DFT results

MgTe in R3m by PET-OMAD-S (machine-learned potential) -> average volume per atom 33.3 Å³ per atom; vs expt.: MgTe (P63mc): volume = 32.42 Å³/atom (diffraction)
Sr2Cd2SiGe in P4mm by LDA -> average volume per atom 24.1 Å³ per atom
In2Al2P3As in R3m by rSCAN (remark: doubtful: it includes the strain energy of another functional's geometry) -> formation energy -0.51 eV atom⁻¹
InGa2S2Se in Cm by rVV10 -> effective mass of electrons 0.22 m₀
Rb2NaInF6 in I4/m by PBEsol -> calculated energy band gap 5.47 eV
AuPt2Zn in I-4m2, -3% biaxial strain in the (001) plane, other dimensions held by r2SCAN -> average nearest-neighbour interatomic distance 2.731 Å, minimum distance from Zn to its nearest neighbors 2.731 Å, distance from zinc to the furthest atom in its first coordination sphere 2.755 Å
Zn4SnSiO8 in F-43m by r2SCAN (remark: without LO-TO splitting) -> top zone-centre optical mode 777 cm-1
KSrTlCl6 in P312 by PBEsol -> C33 11.48 GPa, C44 5.64 GPa, ν_VRH 0.332, longitudinal wave velocity of the polycrystalline aggregate 2.514 km/s, speed of sound (shear waves, polycrystal) 1.259 km/s, θD from the mean sound velocity 131.8 K
MgLaAgSi2 in I-4m2 by MACE-MPA-0 (machine-learned potential) -> C44 52.94 GPa, ν_VRH 0.236, longitudinal wave velocity of the polycrystalline aggregate 5.204 km/s, speed of sound (shear waves, polycrystal) 3.060 km/s, θD from the mean sound velocity 369.1 K
LuAuSTe in R-3m by HSE06+D3(BJ) -> calculated direct band gap 0.640 eV
Ta2VMoGa2 in P-4m2 by HSE06 -> calculated energy band gap 0.00 eV
In4NPAs2 in P3m1 by SevenNet-0 (machine-learned potential) -> formation energy 0.01 eV atom⁻¹